Computed values

Crystal & Symmetry & Case & Functional & Theoretical electronic band gap [eV] & experiment \\
\hline
Cs$_{3}$SO$_{4}$H & P-43m, #215 & +2% [111] uniaxial strain, lateral dimensions fixed & HSE06 & 3.88 & - \\
Sc$_{4}$SeS$_{2}$ & R-3m, #166 & - & HSE06 & 0.00 & - \\
AlGa$_{3}$NSb$_{3}$ & R3m, #160 & - & vdW-DF-cx & 0.00 & - \\
ZrSe$_{2}$ & R3m, #160 & - & HISS & 0.84 & ZrSe2 (P-3m1): band gap = 1.12 eV (single crystal, optical absorption) \\